First-principles data

Hf4CoZn3 in P4/mmm was studied in r2SCAN, where its Im ε_inter at ħω = 0.5 eV equals 36, its Im ε_inter at ħω = 0.75 eV equals 30, its Im ε_inter at ħω = 1 eV equals 28, its Im ε_inter at ħω = 1.25 eV equals 26, its Im ε_inter at ħω = 1.5 eV equals 23 and its Im ε_inter at ħω = 2 eV equals 26.

PbTcO4I in C2/m was studied in r2SCAN+rVV10, where its I-site V_zz equals -23.5 ×10²¹ V/m², its I-site field-gradient asymmetry parameter equals 0.73, its I NQCC (absolute value) equals 392 MHz and its maximum iodine nuclear quadrupole resonance (NQR) frequency equals 108 MHz.

CaHBr2 in C2/m was studied in HSE06, where its calculated minimum vertical gap between the valence and conduction bands equals 6.26 eV, its calculated band gap with SOC equals 6.02 eV and its calculated min. direct gap (incl. SOC) equals 6.14 eV.

Within HSE06, CeVF6 in C2/m is found to have a maximum absolute local magnetic moment on V (atomic-sphere integration) of 1.55 μB and a maximum absolute local magnetic moment on Ce (atomic-sphere integration) of 0.94 μB.

Recoil-free γ-ray resonance absorption by antimony-121 in Sb3O7F in Cmmm was studied in r2SCAN, where its average Mössbauer isomer shift (IS) referenced to InSb equals 9.34 mm/s.

Sc2Pt in Pnma was studied in r2SCAN, where its volume per atom equals 20.4 Å^3/atom. Measurements on it find a volume of 20.24 Å³/atom (diffraction).

Within r2SCAN+rVV10 shifted to the HSE06 gap, K3Ca2PaSe6 in C2/m is found to have a direct absorption edge (α = 1 μm⁻¹) of 3.11 eV, a calculated offset of the absorption onset above the band gap of 0.02 eV, a direct absorption edge (α = 10 μm⁻¹) of 3.38 eV, an α_direct at λ = 589 nm of 0.00 per μm and a η_max of an ideal 0.5 μm thick solar cell (direct transitions only) of 3.0 %.

Within r2SCAN, Ho2Si2O7 in P-1 is found to have an energy separation between the two highest valence bands of 0.07 eV.

MnS6Br2 in C2/m was studied in r2SCAN+rVV10 shifted to the HSE06 gap, where its direct absorption edge (α = 1 μm⁻¹) equals 3.07 eV, its calculated offset of the absorption onset above the band gap equals 0.25 eV, its direct absorption edge (α = 10 μm⁻¹) equals 3.23 eV, its α_direct at λ = 589 nm equals 0.00 per μm and its η_max of an ideal 0.5 μm thick solar cell (direct transitions only) equals 3.5 %.

TeO2 in P-1 was studied in r2SCAN+rVV10, where its compression modulus equals 37 GPa. In the lab, TeO2 (P43212) shows a bulk modulus of 48.7 GPa (single crystal, resonant ultrasound down to 10 K).

Within r2SCAN, SrZrO3 in Cmcm is found to have a 4d orbital population per Zr atom (occupied states) of 1.8, a normalized first moment of the occupied Zr 4d projected density of states about the VBM of -2.67 eV, a 2p orbital population per O atom (occupied states) of 5.1 and a normalized first moment of the occupied O 2p projected density of states about the VBM of -1.59 eV.

C27H27NO4 in P1 was studied in r2SCAN+rVV10 shifted to the HSE06 gap, where its n(0) equals 1.75, its electronic dielectric constant equals 3.08, its optical constant n at 589 nm equals 1.79, its static electronic birefringence equals 0.145, its birefringence Δn at 589 nm equals 0.165 and its Abbe value equals 27.